Computed values

trigonal KCoMn₂O₆ [#162]
functional: r2SCAN+U
remark: the magnetic order is undecided
highest magnetic moment on any atom: 2.66 μ_B
net magnetization: 0.52 T
energy of the lowest non-ferromagnetic order relative to the ferromagnetic state: 0.0 meV per magnetic atom

monoclinic Co₂(TeO₃)Cl₂ [#11]
functional: r2SCAN+U+rVV10
highest magnetic moment on any atom: 2.58 μ_B
net magnetization: 0.00 T
energy of the lowest non-ferromagnetic order relative to the ferromagnetic state: -15 meV per magnetic atom

rhombohedral KZr₅N₆ [#166]
functional: r2SCAN
remark: the magnetic order is undecided
highest magnetic moment on any atom: 0.08 μ_B
net magnetization: 0.03 T
abs(P(EF)): 54 %

MnBe3 [Pm-3m]
functional: PBEsol
highest magnetic moment on any atom: 0.97 μ_B
net magnetization: 0.31 T
abs(P(EF)): 46 %
energy of the lowest non-ferromagnetic order relative to the ferromagnetic state: 7 meV per magnetic atom

BaLu2MnO5 [Pnma]
functional: r2SCAN+U
highest magnetic moment on any atom: 3.95 μ_B
net magnetization: 0.00 T
energy of the lowest non-ferromagnetic order relative to the ferromagnetic state: -3 meV per magnetic atom

FeVO₄-IV
functional: r2SCAN+U
highest magnetic moment on any atom: 3.90 μ_B
net magnetization: 0.00 T
energy of the lowest non-ferromagnetic order relative to the ferromagnetic state: -28 meV per magnetic atom
measured: FeVO4 (P-1): ordered moment = 4.51 μB (for Fe, the largest of three sites, along the ellipse's major axis, at 2 K, by neutron diffraction)

cubic perovskite BaMoO₃
functional: r2SCAN+rVV10
highest magnetic moment on any atom: 0.80 μ_B
net magnetization: 0.00 T
abs(P(EF)): 0.00 %
energy of the lowest non-ferromagnetic order relative to the ferromagnetic state: -102 meV per magnetic atom

tetragonal NaMg₇V₂O₉F [#123]
functional: r2SCAN
highest magnetic moment on any atom: 2.12 μ_B
net magnetization: 0.00 T
energy of the lowest non-ferromagnetic order relative to the ferromagnetic state: -256 meV per magnetic atom

orthorhombic MnAg₃ [#74]
functional: r2SCAN
highest magnetic moment on any atom: 4.29 μ_B
net magnetization: 0.00 T
abs(P(EF)): 0.00 %
energy of the lowest non-ferromagnetic order relative to the ferromagnetic state: -102 meV per magnetic atom

tetragonal Ho₂Fe₃Si₅ [#128]
functional: r2SCAN
remark: 4f moments left out; the magnetic order is undecided
highest magnetic moment on any atom: 0.85 μ_B
net magnetization: 0.00 T
abs(P(EF)): 0.00 %
energy of the lowest non-ferromagnetic order relative to the ferromagnetic state: -9 meV per magnetic atom

NiNb2O6 [P42/n]
functional: r2SCAN+U
highest magnetic moment on any atom: 1.70 μ_B
net magnetization: 0.00 T
energy of the lowest non-ferromagnetic order relative to the ferromagnetic state: -4 meV per magnetic atom

cubic MgCoMo₄O₈ [#216]
functional: r2SCAN
highest magnetic moment on any atom: 2.15 μ_B
net magnetization: 0.00 T
energy of the lowest non-ferromagnetic order relative to the ferromagnetic state: -2 meV per magnetic atom

tetragonal Fe₄Ni₅ [#139]
functional: r2SCAN
highest magnetic moment on any atom: 3.04 μ_B
net magnetization: 1.81 T
abs(P(EF)): 69 %
energy of the lowest non-ferromagnetic order relative to the ferromagnetic state: 74 meV per magnetic atom

cubic Pb₂Pt₂O₇ [#227]
functional: r2SCAN
highest magnetic moment on any atom: 0.17 μ_B
net magnetization: 0.05 T
abs(P(EF)): 60 %
energy of the lowest non-ferromagnetic order relative to the ferromagnetic state: 8 meV per magnetic atom

orthorhombic KMnCrO₄F [#33]
functional: r2SCAN
highest magnetic moment on any atom: 3.84 μ_B
net magnetization: 0.00 T
energy of the lowest non-ferromagnetic order relative to the ferromagnetic state: -68 meV per magnetic atom

AlCr(BO3)2 [R-3]
functional: r2SCAN+U
remark: the magnetic order is undecided
highest magnetic moment on any atom: 2.49 μ_B
net magnetization: 0.42 T
energy of the lowest non-ferromagnetic order relative to the ferromagnetic state: 0.0 meV per magnetic atom